Simulation summary

[MACE-MPA-0 (machine-learned potential)] β-Si3N4 (P63/m), started as P63/m: E_f = -1.2 eV per atom [measured: formation enthalpy = -828 kJ/mol (powder, 298.15 K, fluorine combustion calorimetry)]
[PET-OMAD-S (machine-learned potential)] WGeSi (Cmcm): mean atomic volume = 14 Å³/atom
[PET-OMat-S (machine-learned potential)] Mn3Co3Ga2N2 (Pmmm), -1% biaxial strain in the (100) plane: mean atomic volume = 10 Å³/atom
[r2SCAN+D3(BJ)] c-HfO2: E − E(P42/nmc) = 30.06 meV/atom
[PBEsol] Pb2CuTeO6 (I4/m): largest single-site spin moment (m_max) = 0.586 μB
[SevenNet-0 (machine-learned potential)] MnFePdNi (P4mm): minimum optical phonon frequency ω_min at the Γ point (imaginary modes negative) = 89.00 cm^-1
[LDA] Sn2S3Se (P3m1): density of states within about 0.2 eV of the Fermi energy = 0.403 states/eV per atom
[MACE-MPA-0 (machine-learned potential)] InGa3Al2P6 (Cm): isotropic shear modulus μ (Hill approximation) = 40.61 GPa, E_VRH = 104.7 GPa
[PBEsol] LiMg6MnO8 (P4/mmm), -1% biaxial strain in the (100) plane: mean atomic volume = 9 Å³/atom
[rVV10] BN (Fmm2), +1.2% uniaxial strain along [100]: mean atomic volume = 9 Å³/atom [measured: unstrained BN (F-43m): volume = 5.91 Å³/atom (diffraction)]
[r2SCAN] W4MoN5 (P-6m2), +1% uniaxial strain along [0001]: density of states within about 0.2 eV of the Fermi energy = 0.513 states/eV per atom, energy difference ΔE with respect to the unstrained lattice = 1.734 meV/atom, applied uniaxial stress (σ > 0 for tension) = 5.958 GPa
[PBEsol] TiGe3O8 (Immm), on the lattice of TiSi3O8: harmonic average of the effective mass of holes over crystal directions = 1.313 mₑ
[PBE] ZrGeO4 (I-4m2): mean atomic volume = 13 Å³/atom [measured: ZrGeO4 (I41/a): volume = 10.41 Å³/atom (diffraction)]
[PET-MAD-S 1.6 (machine-learned potential)] Al3Ga3N4As2 (P3m1): mean atomic volume = 14 Å³/atom
[SevenNet-l3i5 (machine-learned potential)] HfSiC2 (P-4m2) (remark: doubtful: it relaxed to a cell whose proportions differ from the given one's by over 8%): E_f = -0.1 eV per atom
[r2SCAN] HgCd3S3Se (P3m1): elastic constant C33 = 89.59 GPa, elastic constant C44 = 13.30 GPa, Poisson's ratio (Hill) = 0.376, polycrystalline longitudinal sound velocity = 3.745 km s⁻¹, aggregate shear-wave velocity VS = 1.672 km s⁻¹, elastic Debye temperature θD = 188.6 K
[revPBE] Pb6S5Se (P-3m1), +1.5% biaxial strain in the (0001) plane: calculated Eg (direct) = 0.564 eV
[PBEsol] GeC (P-6m2): E_f = 1.5 eV per atom
[PET-OMAD-S+D3(BJ) (machine-learned potential)] MgScSe2I (I-4m2), at 3 GPa: mean atomic volume = 26 Å³/atom
[r2SCAN] Mg2Zn3O5 (Cm), -2.4% biaxial strain in the (001) plane: mean atomic volume = 12 Å³/atom
[PBE] RuWO5 (I4mm), +0.75% shear strain between [100] and [001]: density of states within about 0.2 eV of the Fermi energy = 0.718 states/eV per atom, largest single-site spin moment (m_max) = 0.000 μB
[BLYP] HfSe2, ultrathin sheet, -0.5% biaxial strain in its plane: electron affinity = 5.2 eV
[RPBE] L10 PdFe (P4/mmm): mean atomic volume = 14 Å³/atom
[PET-OMat-S (machine-learned potential)] antiperovskite Cr3GaN (Pm-3m), +2% biaxial strain in the (001) plane: mean atomic volume = 12 Å³/atom
[PBEsol] low cristobalite (SiO2): theoretical density = 2.224 g/cm³, ⟨dNN⟩ = 1.620 Å, lattice parameter along the a axis = 5.049 Å, c lattice constant = 7.040 Å, smallest separation between any silicon atom and another atom = 1.620 Å [measured: density = 2.3 g/cm³ (low cristobalite, 296 K), a = 4.973, c = 6.927 Å (low cristobalite, from used silica brick, X-ray diffraction)]
[r2SCAN] Mg2STe (P4/mmm), at 2 GPa: electron effective mass m* = 0.28 mₑ
[PBEsol] LaPt2Si (R-3m), +1% uniaxial strain along [11-20]: average strain perpendicular to the loading direction = -0.355 %
[PET-MAD-S 1.6 (machine-learned potential)] dhcp Al (P63/mmc), +0.75% shear strain between [1-100] and [11-20] (remark: without LO-TO splitting): ω_max(Γ) = 339 cm^-1
[PBE+D3(BJ)] Ga4TeSe2S (P3m1), P3m1 order with 25% unlike pairs: mean atomic volume = 25 Å³/atom
[CHGNet 0.3.0 (machine-learned potential)] cubic double perovskite Ba2MgWO6, +0.8% biaxial strain in the (001) plane: mean atomic volume = 14 Å³/atom [measured: unstrained Ba2MgWO6 (Fm-3m): volume = 13.32 Å³/atom (diffraction)]
[MACE-MPA-0+D3(BJ) (machine-learned potential)] AuAgO8I2 (R3m): minimum optical phonon frequency ω_min at the Γ point (imaginary modes negative) = -119.9 cm^-1
[PBE+D3] CdSnO3 (Pnma) (remark: doubtful: it includes the strain energy of another functional's geometry): E_f = -1.5 eV per atom